DFT results

r2SCAN predicts that Nd2Fe4Co13 [R3m] (remark: 4f moments left out) has a highest magnetic moment on any atom of 3.00 μB, a magnetisation μ_0M of 1.50 T, a spin polarization ratio at the Fermi energy (absolute value) of 64 % and a ferromagnetic stabilization energy relative to the lowest competing magnetic order of 83 meV per magnetic atom. r2SCAN predicts that orthorhombic BiCrO3 has a highest magnetic moment on any atom of 2.38 μB, a magnetisation μ_0M of 0.00 T and a ferromagnetic stabilization energy relative to the lowest competing magnetic order of -39 meV per magnetic atom. In experiments on BiCrO3 (C2/c), the saturation moment per atom is 0.01 μB (in a saturating field, approximate weak net moment of antiferromagnet, below 120 K). In experiments on BiCrO3 (C2/c), the ordered moment is 2.55 μB (for Cr, by neutron diffraction). r²SCAN+rVV10 predicts that Pb15CoTe24 [P1] has a highest magnetic moment on any atom of 2.22 μB, a magnetisation μ_0M of 0.00 T and a ferromagnetic stabilization energy relative to the lowest competing magnetic order of -2 meV per magnetic atom. r2SCAN predicts that Y15MnGe16O56 [Cm] (remark: the magnetic order is undecided) has a highest magnetic moment on any atom of 3.24 μB and a magnetisation μ_0M of 0.05 T. r2SCAN gives SrTi2Bi2O [P4/mmm] a highest magnetic moment on any atom of 0.54 μB, a magnetisation μ_0M of 0.00 T, a spin polarization ratio at the Fermi energy (absolute value) of 0.00 % and a ferromagnetic stabilization energy relative to the lowest competing magnetic order of -24 meV per magnetic atom. r2SCAN gives ordered ScIn0.75Al0.25 [P4/mmm] (remark: the magnetic order is undecided) a highest magnetic moment on any atom of 0.41 μB, a magnetisation μ_0M of 0.00 T and a spin polarization ratio at the Fermi energy (absolute value) of 0.00 %. r2SCAN gives Fe4CoB2P [I4/mcm] a highest magnetic moment on any atom of 2.12 μB, a magnetisation μ_0M of 1.44 T, a spin polarization ratio at the Fermi energy (absolute value) of 54 % and a ferromagnetic stabilization energy relative to the lowest competing magnetic order of 6 meV per magnetic atom. In the lab, Fe4CoB2P (alloy, tetragonal Cr5B3 type, I4/mcm) shows a saturation moment per atom of 0.8387 μB (5 K, SQUID magnetometry). r2SCAN gives MgFe2O4 [Fd-3m] a highest magnetic moment on any atom of 3.92 μB, a magnetisation μ_0M of 0.00 T and a ferromagnetic stabilization energy relative to the lowest competing magnetic order of -26 meV per magnetic atom. In experiments on it, the ordered moment is 2.48 μB (spinel, for Fe, Fe3+ on octahedral B site, 14 mol% Mg on A sites, neutron diffraction) and the saturation magnetisation is 0.14 T (spinel, 293 K). r2SCAN predicts that Dy2CoSi2 [C2/m] (remark: 4f moments left out; the magnetic order is undecided) has a highest magnetic moment on any atom of 1.09 μB, a magnetisation μ_0M of 0.03 T, a spin polarization ratio at the Fermi energy (absolute value) of 19 % and a ferromagnetic stabilization energy relative to the lowest competing magnetic order of -1 meV per magnetic atom. r²SCAN+U predicts that Bi3V16O32 [P1] (remark: the magnetic order is undecided) has a highest magnetic moment on any atom of 1.39 μB, a magnetisation μ_0M of 0.46 T and a ferromagnetic stabilization energy relative to the lowest competing magnetic order of 1 meV per magnetic atom. r2SCAN predicts that Cu2MnTe2 [F-43m] has a highest magnetic moment on any atom of 4.25 μB, a magnetisation μ_0M of 0.00 T and a ferromagnetic stabilization energy relative to the lowest competing magnetic order of -41 meV per magnetic atom. r2SCAN gives Ba3AlO5 [Pnma] a highest magnetic moment on any atom of 0.82 μB, a magnetisation μ_0M of 0.00 T and a ferromagnetic stabilization energy relative to the lowest competing magnetic order of -1 meV per magnetic atom. r2SCAN predicts that MgCo6P4 [P-6m2] (remark: the magnetic order is undecided) has a highest magnetic moment on any atom of 0.49 μB, a magnetisation μ_0M of 0.19 T, a spin polarization ratio at the Fermi energy (absolute value) of 27 % and a ferromagnetic stabilization energy relative to the lowest competing magnetic order of 3 meV per magnetic atom. r2SCAN gives Sc17TiMo3O36 [P1] (remark: the magnetic order is undecided) a highest magnetic moment on any atom of 0.48 μB, a magnetisation μ_0M of 0.02 T and a ferromagnetic stabilization energy relative to the lowest competing magnetic order of 0.0 meV per magnetic atom. PBE0 gives Ba16Hf7MoO32 [P4/mmm] (remark: the magnetic order is undecided) a highest magnetic moment on any atom of 1.05 μB and a magnetisation μ_0M of 0.03 T. PBEsol gives MnFe3Al4 [Im-3m] (remark: the magnetic order is undecided) a highest magnetic moment on any atom of 2.12 μB, a magnetisation μ_0M of 0.00 T, a spin polarization ratio at the Fermi energy (absolute value) of 0.00 % and a ferromagnetic stabilization energy relative to the lowest competing magnetic order of -3 meV per magnetic atom. r²SCAN+U predicts that Ruddlesden-Popper Ca2MnO4 [I4_1/acd] has a highest magnetic moment on any atom of 2.50 μB, a magnetisation μ_0M of 0.00 T and a ferromagnetic stabilization energy relative to the lowest competing magnetic order of -34 meV per magnetic atom. As measured, Ca2MnO4 (I41/acd) has an ordered moment of 2.6 μB (for Mn, 1.5 K, neutron powder diffraction). r2SCAN predicts that Ba3Co2O7 [Ccce] (remark: the magnetic order is undecided) has a highest magnetic moment on any atom of 2.14 μB, a magnetisation μ_0M of 0.42 T and a ferromagnetic stabilization energy relative to the lowest competing magnetic order of 1 meV per magnetic atom. r2SCAN gives normal spinel NiAl2O4 a highest magnetic moment on any atom of 1.61 μB, a magnetisation μ_0M of 0.00 T and a ferromagnetic stabilization energy relative to the lowest competing magnetic order of -9 meV per magnetic atom. HSE06 predicts that melilite-type Ba2MnSi2O7 has a highest magnetic moment on any atom of 4.09 μB, a magnetisation μ_0M of 0.00 T and a ferromagnetic stabilization energy relative to the lowest competing magnetic order of -1 meV per magnetic atom. In experiments on it, the ordered moment is 4.1 μB (powder, for Mn, neutron diffraction at 0.53 TN). r2SCAN gives LaMnRuGe2 [I-4m2] a highest magnetic moment on any atom of 3.37 μB, a magnetisation μ_0M of 0.35 T, a spin polarization ratio at the Fermi energy (absolute value) of 36 % and a ferromagnetic stabilization energy relative to the lowest competing magnetic order of 36 meV per magnetic atom. r2SCAN gives ReMnIr6 [P4/mmm] a highest magnetic moment on any atom of 3.68 μB, a magnetisation μ_0M of 0.00 T, a spin polarization ratio at the Fermi energy (absolute value) of 0.00 % and a ferromagnetic stabilization energy relative to the lowest competing magnetic order of -27 meV per magnetic atom. r2SCAN predicts that Zr4CN [Imma] (remark: the magnetic order is undecided) has a highest magnetic moment on any atom of 0.04 μB, a magnetisation μ_0M of 0.05 T, a spin polarization ratio at the Fermi energy (absolute value) of 34 % and a ferromagnetic stabilization energy relative to the lowest competing magnetic order of 4 meV per magnetic atom. r²SCAN+rVV10 predicts that CaNb3O6 [Immm] has a highest magnetic moment on any atom of 0.17 μB, a magnetisation μ_0M of 0.00 T and a ferromagnetic stabilization energy relative to the lowest competing magnetic order of -10 meV per magnetic atom.